We ran r2SCAN+rVV10 on the cesium zirconium carbide Cs2Zr9C9 (P4/nmm, No. 129) (spin-paired calculation) and found that its V/N is 21.7 Å3/atom.
When Ta8W6Mo2PtC8N7 (P-6m2, No. 187) is calculated with PBEsol, for its lowest face, the specific surface energy is 2.61 J/m² and the work function Φ is 4.84 eV.
We ran derived from HSE06, and from the study of self-trapping (r2SCAN+rVV10, with the carrier's self-interaction removed), with any spin-orbit correction on Rb9Ca5GaBr10F10 (I4, No. 79) and found that its calculated bandgap with any SOC correction, minus the depth of the hole polaron level is 2.30 eV.
When ordered NaLi2Sb0.5As0.5 (I41/amd, No. 141) is calculated with hybrid DFT (HSE06), the calculated bandgap energy is 1.44 eV.
When ZnAl2SnAs4 (I-4) is calculated with r2SCAN+rVV10, the V/N is 23.8 Å3/atom.
When the lutetium zirconium nitride LuZrN2 (P4/nmm, No. 129) is calculated with DFT (r2SCAN), the E_form is -2.00 eV per atom.
When the chromium titanium oxide Cr2Ti2O7 (P-1, No. 2) is calculated with r2SCAN+U, with HSE06's ε∞, the ε_s is 18.7.
We ran DFT (r2SCAN) on SrZr4SbN2 (Cmcm, No. 63) and found that its shear modulus G is 51 GPa and its Young's modulus is 131 GPa.
We ran r2SCAN+rVV10 on the sodium yttrium telluride NaY2Te4 (R-3m, No. 166) and found that its ρ is 5.15 g/cm3, its cohesive energy of the solid is 4.22 eV per atom and its total DOS at the Fermi energy is 0.469 per eV per atom.
When manganese dioxide (Pnma, No. 62) is calculated with hybrid DFT (HSE06), the calculated bandgap energy is 2.41 eV. Experiment gives MnO2 (phase not stated) a band gap of 0.25 eV.
We ran DFT (r2SCAN) on the manganese iron nitride Mn2FeN3 (I4/mmm, No. 139) and found that its ρ is 6.27 g/cm3, its ΔE vs. competing phases is 79 meV atom⁻¹, its cohesive energy of the solid is 4.61 eV per atom and its total DOS at the Fermi energy is 0.38 per eV per atom.
We ran DFT (r2SCAN) on orthorhombic silicon disulfide (Ibam, No. 72) and found that its magnetic moment per atom is 0.00 μB/atom.
We ran DFT (r2SCAN) on the nickel iridium silicide NiIr3Si4 (Pm, No. 6) and found that its magnetic moment per atom is 0.00 μB/atom.
When the manganese gold sulfide MnAuS2 (P-6m2, No. 187) is calculated with DFT (r2SCAN), the ρ is 6.82 g/cm3, the ΔE vs. competing phases is 108 meV atom⁻¹, the cohesive energy of the solid is 3.66 eV per atom and the total DOS at the Fermi energy is 0.30 per eV per atom.
We ran DFT (r2SCAN) on YV31C32 (Pm-3m) and found that its magnetic moment per atom is 0.01 μB/atom.
We ran hybrid DFT (HSE06) on La2MgO2Se2 (P42/nmc, No. 137) and found that its calculated direct band gap is 3.54 eV.
When AgCuMgSiTe3Se (Pc, No. 7) is calculated with a search for surface states (r2SCAN+rVV10), the calculated combined extension of occupied and unoccupied surface states into the gap is 0.15 eV, the calculated energy by which filled surface states extend into the bandgap is 0.14 eV and the calculated extension of empty surface states into the gap from the conduction band edge is 0.01 eV.
We ran DFT (r2SCAN) on BeCN2 (Pna21, No. 33) and found that its compression modulus is 327 GPa.
When the lithium palladium selenide Li2Pd2Se (Pn-3m, No. 224) is calculated with DFT (r2SCAN), the shear modulus G is 21 GPa and the Young's modulus is 57 GPa.
When BaTa2O3(PO4)2 (R32, No. 155) is calculated with DFT (r2SCAN), the V/N is 13.8 Å3/atom.
We ran DFT (r2SCAN) on Zr3NiN (Cmcm) and found that its magnetic moment per atom is 0.00 μB/atom.
When Y3Ga5O12 (Ia-3d) is calculated with DFT (r2SCAN), the V/N is 11.6 Å3/atom. Experimentally, it has a volume of 11.55 Å³/atom (diffraction).
When ordered Ga0.5Al0.5P (Pna21, No. 33) (face: (1 0 0)) is calculated with a search for surface states (r2SCAN), the calculated combined extension of occupied and unoccupied surface states into the gap is 0.11 eV, the calculated energy by which filled surface states extend into the bandgap is 0.00 eV and the calculated extension of empty surface states into the gap from the conduction band edge is 0.11 eV.
When the (11-20) face of scandium copper antimonide ScCuSb (R3m, No. 160) is calculated with DFT (r2SCAN), the surface formation energy is 1.18 J/m².